Computed values

pyrite FeS2 (Pa-3)
functional: r²SCAN+rVV10
ρ: 5.10 g/cm^3
decomposition energy (negative if stable): 7 meV/atom
E_coh: 4.26 eV/atom
experiment: density = 5.1 g/cm³ (pyrite), cohesive energy = 1152.1 kJ/mol (298 K)

Mg2CdZn2Se5 (Imm2)
functional: r²SCAN+rVV10
volume: 24.9 Å3/atom

Cr (Pm-3n)
functional: r²SCAN, with independent particles
k_film(193 nm): 2.50
film refractive index at 193 nm: 0.84

delafossite AuAlO2 (R-3m)
functional: r2SCAN
net spin moment: 0.00 μB/atom

Ca2AgCoN2 (Pmmm), temperature: 300, mass of: Ag, mass: 63.5
functional: Boltzmann equation in r²SCAN, with Ag's mass set to 63.5
remark: without scattering by spins
r2SCAN lattice thermal conductivity κ_lat in the b direction at 300 K from the Boltzmann transport equation with one element's mass altered: 5.10 W m⁻¹ K⁻¹
lattice thermal conductivity along the c axis at 300 K (BTE, r2SCAN, one element's mass modified): 2.22 W m⁻¹ K⁻¹

SbP2O7 (P21/c)
functional: r2SCAN
volume: 13.3 Å3/atom
experiment: volume = 13.17 Å³/atom (diffraction)

HfV2O7 (Pa-3)
functional: r2SCAN
bulk elastic modulus: 79 GPa

LaTc2Ge2 (C2/m)
functional: r2SCAN
formation energy per atom: -0.57 eV/atom

CdAsP (I212121)
functional: Boltzmann equation in the hybrid HSE06
coherence fraction κ_C/κ_L at 300 K (HSE06, BTE): 1.70 %
ratio of maximum to minimum directional lattice thermal conductivity at 300 K from the Boltzmann transport equation with HSE06: 1.69
HSE06 Boltzmann-transport lattice thermal conductivity κ_l along the poorest-conducting direction at 300 K: 3.37 W m⁻¹ K⁻¹
average fractional linewidth Γ/ω at T = 300 K from the HSE06 phonon BTE: 1.54 %
Tr(κ_ph)/3 at 300 K at the HSE06 level: 4.34 W m⁻¹ K⁻¹

wurtzite-derived Zn3WN4
functional: G0W0@r²SCAN (with r²SCAN's spin-orbit coupling added)
minimum vertical band gap from one-shot GW with spin-orbit coupling: 4.02 eV
theoretical energy of the minimum direct gap above E_g in G₀W₀ with SO coupling: 0.24 eV

La3Sb2Te (Immm)
functional: PBEsol
net spin moment: 0.00 μB/atom

LuPdAl (P-62m)
functional: r2SCAN
formation energy per atom: -0.90 eV/atom

CaC2O4 (Pmna)
functional: HSE06
theoretical bandgap: 4.93 eV

brannerite-type CuV2O6 (C2/m)
functional: r2SCAN
net spin moment: 0.00 μB/atom

In2HfF6 (P-3m1)
functional: HSE06+D3
theoretical bandgap: 1.77 eV

CuNbTe2 (P21/m)
functional: r²SCAN, from the Fermi surface
directionally averaged Drude plasma energy: 2.01 eV

(021)-oriented Er3GaS6 surface (Cmc21)
functional: r²SCAN+rVV10
surface energy γ: 0.79 J/m²

LuYO2(O2) (Cm)
functional: Boltzmann equation in r²SCAN
r2SCAN coherence fraction κ_C/(κ_P + κ_C) at 300 K: 1.01 %
highest-to-lowest directional ratio of lattice thermal conductivity κ_l at 300 K obtained by solving the BTE with r2SCAN force constants: 1.43
smallest principal value of the lattice thermal conductivity tensor at 300 K from the Boltzmann transport equation with r²SCAN: 12.52 W m⁻¹ K⁻¹
mode-averaged phonon linewidth normalized by frequency at 300 K with the r2SCAN meta-GGA: 1.2 %
orientation-averaged phonon thermal conductivity at 300 K from r²SCAN Boltzmann transport calculations: 15.72 W m⁻¹ K⁻¹

pekovite (SrSi2B2O8)
functional: Boltzmann equation in the hybrid HSE06
coherence fraction κ_C/κ_L at 300 K (HSE06, BTE): 10.60 %
ratio of maximum to minimum directional lattice thermal conductivity at 300 K from the Boltzmann transport equation with HSE06: 1.15
lowest principal lattice thermal conductivity κ_lat at T = 300 K with the HSE06 hybrid functional: 5.20 W m⁻¹ K⁻¹
average fractional linewidth Γ/ω at T = 300 K from the HSE06 phonon BTE: 1.13 %
direction-averaged lattice thermal conductivity κ_lat at 300 K from the HSE06 phonon BTE: 5.71 W m⁻¹ K⁻¹

Ca2AlGe3 (Pnma)
functional: r²SCAN, with independent particles
k_film(193 nm): 2.12
film refractive index at 193 nm: 1.13

CdInPSe (Pmn21)
functional: r²SCAN+rVV10
elastic shear modulus: 22 GPa
Young modulus: 60 GPa

Sr(N3)2 (Fddd)
functional: DD-RSH-CAM with spin-orbit coupling
theoretical bandgap: 6.87 eV

Y5Ga2O2 (Imma)
functional: r2SCAN
volume: 22.1 Å3/atom

LaSc3Se6 (P21/m)
functional: perturbation theory (r²SCAN)
ion-clamped dielectric constant passed to AMSET: 8.9